DFT results

GaIn₅As₆ (Cm) was studied in TPSS, where its calculated band gap equals 0.0 eV. Sn₃Si₂C₄Ge (P1) was studied in PBEsol, where its calculated band gap equals 0.5 eV. Within vdW-DF, the Li₃As (110) surface (Fm-3m) (15.2 Å slab) is found to have a calculated band gap of 1.3 eV. A sheet of BaSnF4 (P4/nmm) (1 layer) was studied in r²SCAN+D3(BJ), where its calculated band gap equals 4.6 eV. In the lab, Si0.5Ge0.5 (alloy, amorphous) shows an optical gap of 1.43 eV (film, hydrogenated a-Si,Ge:H, about 50 at.% Ge, magnetron sputtered, Tauc plot). Within r2SCAN, zinc-blende SiGe is found to have a calculated band gap of 0.8 eV. the AlGa₂As₃ (010) surface (Cm) (6.0 Å slab) was studied in HSE06@PBE, where its calculated band gap equals 0.8 eV. Measurements on bulk ScN (rock salt, Fm-3m) find a band gap of 1.2 eV (ARPES). the rock-salt ScN (001) surface (Fm-3m) (15.7 Å slab) was studied in PBE, where its calculated band gap equals 0.0 eV. Ga₃In₂AlP₆ (Cm) was studied in HSE06, where its calculated band gap equals 1.2 eV. Within LDA, a two-dimensional structure of Hf₃SSe₅ (R3) (thickness of 2 layers) is found to have a calculated band gap of 0.5 eV. marcasite FeS₂ (Pnnm) was studied in LDA (VWN), where its calculated band gap equals 0.8 eV. A two-dimensional structure of SnGeS₄ (P2/m) (thickness of 2 layers) was studied in PBE0@PBE, where its calculated band gap equals 2.3 eV. Within HSE06@PBE, a two-dimensional structure of BiSbI₆ (R3) (thickness of 3 layers) is found to have a calculated band gap of 2.8 eV. In experiments on ZrTiO4 (alloy, Pbcn), the band gap is 3.65 eV (diffuse reflectance at room temperature). Within PBEsol, ZrTiO4 (I41/a) is found to have a calculated band gap of 3.2 eV. Within LDA, the SnInAg (11-20) surface (P3m1) (6.9 Å slab) is found to have a calculated band gap of 0.0 eV. Within PBE, the Mo₂Nb (10-10) surface (P-3m1) (5.3 Å slab) is found to have a calculated band gap of 0.0 eV. A two-dimensional structure of SnZrS₄ (P2/m) (thickness of 2 layers) was studied in HSE06, where its calculated band gap equals 1.0 eV. the Mo₂AsP (100) surface (Pmn2₁) (9.9 Å slab) was studied in r2SCAN, where its calculated band gap equals 0.0 eV. Si₂GeO₆ (C222) was studied in PBEsol, where its calculated band gap equals 4.6 eV. Within PBEsol, ScYN₂ (P4/mmm) is found to have a calculated band gap of 0.0 eV. Experimentally, bulk GaAs (F-43m) has a band gap of 1.43 eV (bulk). the cubic GaAs (110) surface (10.2 Å slab) was studied in HSE06@PBE, where its calculated band gap equals 1.4 eV. Within PBE+D3, Al₄AsP₃O₁₆ (I-4) is found to have a calculated band gap of 5.0 eV. Within WC, a (001)-oriented slab of NiO (approximately 8 Å thick, with Zn on the outermost Ni sites) is found to have a calculated band gap of 0.0 eV. Within LDA, the (11-20) surface of TiMoN2 (P-6m2) (7.1 Å film) is found to have a calculated band gap of 0.0 eV. Sc₂CN (P4/mmm) was studied in HSE06, where its calculated band gap equals 0.0 eV. Within HSE06, a two-dimensional structure of BiSbS₂I₂ (Pmc2₁) (thickness of 2 layers) is found to have a calculated band gap of 2.3 eV. In experiments on bulk Zn (P63/mmc), the band gap is 0 eV (a metal, no gap). the hcp Zn (11-20) surface (P6₃/mmc) (9.2 Å slab) was studied in PBE, where its calculated band gap equals 0.0 eV. The (100) surface of RuCoSi2 (P21) (13.8 Å film) was studied in r2SCAN, where its calculated band gap equals 0.0 eV. Within optB88-vdW, a two-dimensional structure of ZrHf₂S₆ (C2/m) (1L) is found to have a calculated band gap of 1.2 eV. Within PBE, Hg₂Cd₄SeS₅ (P3m1) is found to have a calculated band gap of 0.2 eV. InAlGa₂S₆ (R3) was studied in revPBE+D3(BJ), where its calculated band gap equals 1.3 eV. the CdMgSSe (11-20) surface (P3m1) (16.7 Å slab) was studied in HSE06@PBE, where its calculated band gap equals 3.0 eV. ScGaN₂ (R3m) was studied in HSE06, where its calculated band gap equals 3.3 eV.